Pt₂VSe₆ in C2/m, freestanding sheet, 1L nanosheet; PBE+D3(BJ); unit cell dimension a 3.600 Å; unit cell dimension b 18.61 Å
Zn₂HgCd₂S₅ in R3m; r2SCAN; unit cell dimension a 4.005 Å; unit-cell parameter c 49.87 Å; ρ 5.153 g cm⁻³; mean nearest-neighbor separation 2.430 Å; minimum nearest-neighbour distance 2.325 Å
NbTaK₂O₆ in P4mm, W substituting for Ta, site fraction 1/4; PBE; unit cell dimension a 4.018 Å; unit-cell parameter c 8.051 Å; average nearest-neighbor distance at the 6-coordinate dopant site 1.961 Å; relative change in volume per atom -1.739 %
tungsten(IV) sulfide in P6₃/mmc; PBE+D3(BJ); unit cell dimension a 3.154 Å; unit-cell parameter c 12.14 Å [experiment: a = 3.153, c = 12.323 Å (2H, X-ray diffraction)]
θ-aluminum(III) oxide, N substituting for O (site 2 of 3), x_N = 5.56%; PBEsol; unit cell dimension a 11.92 Å; unit cell dimension b 2.933 Å; unit-cell parameter c 5.609 Å; average nearest-neighbor distance at the 3-coordinate dopant site 1.850 Å; relative change in volume per atom 0.907 %
Si2CGe in P3m1; PBE; unit cell dimension a 3.480 Å; unit-cell parameter c 11.81 Å
thallium vanadium sulfide in I-43m, Se substituting for S, site fraction 1/16; PBEsol; unit cell dimension a 7.445 Å; average distance from the dopant site to its nearest neighbor 2.291 Å; relative change in volume per atom 0.547 %
CuCrAsBr in R3m; PBE; unit cell dimension a 3.709 Å; unit-cell parameter c 20.87 Å; ρ 5.416 g cm⁻³; mean nearest-neighbor separation 2.418 Å; minimum nearest-neighbour distance 2.290 Å
NiPtSi in F-43m; PBEsol; unit cell dimension a 5.483 Å; ρ 11.36 g cm⁻³; mean nearest-neighbor separation 2.374 Å; minimum nearest-neighbour distance 2.374 Å
Ge2BiSbTe5 in Cm; PBE; unit cell dimension a 13.84 Å; unit cell dimension b 6.046 Å; unit-cell parameter c 9.818 Å; ρ 6.183 g cm⁻³; mean nearest-neighbor separation 2.876 Å; average distance from Sb to its 6 nearest neighbors 3.104 Å
TlMg₂Ba in Fm-3m; r2SCAN; unit cell dimension a 7.714 Å
SnGe₇ in Amm2, Al substituting for Sn, site fraction 1/4; r2SCAN; unit cell dimension a 4.071 Å; unit cell dimension b 8.165 Å; unit-cell parameter c 11.56 Å; average nearest-neighbor distance at the 4-coordinate dopant site 2.449 Å; relative change in volume per atom -1.343 %
SnO2, sheet; r2SCAN; unit cell dimension a 3.196 Å; thickness d from the bottommost to the topmost atom 1.988 Å
B1 hafnium(IV) carbide, N substituting for C, site fraction 1/16; LDA; unit cell dimension a 4.571 Å; average nearest-neighbor distance at the 6-coordinate dopant site 2.288 Å; relative change in volume per atom -0.386 %
Na2ReI6 in R-3; rev-vdW-DF2; unit cell dimension a 7.582 Å; unit-cell parameter c 19.36 Å; ρ 5.136 g cm⁻³; mean nearest-neighbor separation 2.839 Å; average interlayer spacing 6.453 Å
SnSi6C7 in R3m, Ga substituting for Si (site 5 of 6), 16.7% Ga; r2SCAN; unit cell dimension a 3.157 Å; unit-cell parameter c 55.37 Å; average nearest-neighbor distance at the 4-coordinate dopant site 2.017 Å; relative change in volume per atom 2.513 %
Ag₂HfSc in P4/mmm; PBEsol; unit cell dimension a 3.287 Å; unit-cell parameter c 7.078 Å; ρ 9.536 g cm⁻³; mean nearest-neighbor separation 2.914 Å; average distance from Ag to its 14 nearest neighbors 3.114 Å
GeSiO₄ in C222₁; PBE; unit cell dimension a 7.180 Å; unit cell dimension b 7.189 Å; unit-cell parameter c 7.113 Å
CoPtO₂ in R-3m, N substituting for O, x_N = 7.14%; PBEsol; unit cell dimension a 2.799 Å; unit-cell parameter c 17.79 Å; average nearest-neighbor distance at the 4-coordinate dopant site 1.864 Å; relative change in volume per atom -0.239 %
SiGe in Cm, As substituting for Ge (site 3 of 5), x_As = 20%; PBEsol (remark: doubtful); unit cell dimension a 20.34 Å
TiSSe in P-3m1, Cl substituting for S, 1 in 8; r2SCAN+D3(BJ); unit cell dimension a 3.467 Å; unit-cell parameter c 11.81 Å; average nearest-neighbor distance at the 3-coordinate dopant site 2.547 Å; relative change in volume per atom 0.673 %
Al₃GaAs₄ in Pm, Ge substituting for Al (site 1 of 6), x_Ge = 16.7%; PBE; unit cell dimension a 7.070 Å; unit cell dimension b 4.092 Å; unit-cell parameter c 13.51 Å; average nearest-neighbor distance at the 4-coordinate dopant site 2.539 Å; relative change in volume per atom 1.809 %
Al₆InP₇ in Cm; PBEsol; unit cell dimension a 6.769 Å; unit cell dimension b 3.908 Å; unit-cell parameter c 22.47 Å
palladium(II) selenite in P2₁/m; rev-vdW-DF2; unit cell dimension a 3.882 Å; unit cell dimension b 6.443 Å; unit-cell parameter c 6.056 Å; ρ 5.139 g cm⁻³; mean nearest-neighbor separation 1.810 Å; β (conventional cell) 95.29 deg [experiment: a = 3.888, b = 6.417, c = 6.105 Å (single crystal, 193 K, single-crystal X-ray diffraction, on the paper's own axes)]